* Ag2CdSiSe2Te2 in Cm: TM (remark: doubtful: it includes the strain energy of another functional's geometry) energy relative to the Fmm2 order -5.132 meV/atom
* Cu2Se3 in R-3m, rhombohedral, constrained to the Cu2Te3 lattice: rMS-RPBEl calculated band gap 0.00 eV
* Mn2CoAl in F-43m, cubic, (110)-plane biaxial strain: +0.75%: DFT-PBEsol (remark: doubtful) volume 11.4 Å³ per atom
* Na2Hg2CaBi2 in R-3m, rhombohedral: DFT-r2SCAN lattice constant a 5.227 Å, lattice constant c 26.66 Å, density 7.150 g/cm³, mean distance to the nearest neighbour 3.195 Å, shortest distance from Bi to its first shell of neighbours 3.104 Å, longest distance from Bi to its first shell of neighbours 3.650 Å
* PbInAsSe in R3m, rhombohedral: DFT-r2SCAN energy of formation -0.33 eV per atom
* W3Au in Pm-3n, -0.8% uniaxial strain along [111]: HISS volume 15.8 Å³ per atom
* Ag9Cu3Sn4 in Pm, monoclinic, (010)-plane biaxial strain: -3%: DFT-r2SCAN (remark: doubtful) energy relative to the unstrained cell 14.75 meV/atom
* Ni2AgAl4 in R3m: DFT-r2SCAN density of states within about 0.2 eV of the Fermi level 0.406 states/eV per atom
* MgAgCl3 in P2_1/m, monoclinic: PET-OMAD-S (machine-learned potential) energy of formation -1.30 eV per atom
* β-tellurium dioxide, at a pressure of 8 GPa: DD-r2SCANH calculated band gap 3.64 eV [observed: TeO2 (Pbca) at ambient pressure: optical gap 3.7 eV (optical absorption)]
* GaS (gallium(II) sulfide) in R-3m, rhombohedral: HSE06+D3 volume 22.1 Å³ per atom [observed: GaS (P63/mmc): volume 21.57 Å³/atom (diffraction)]
* CdZn5Se4Te2 in P31m, +1.6% biaxial strain in the (0001) plane: DFT (LDA) mean electron mass 0.07 electron masses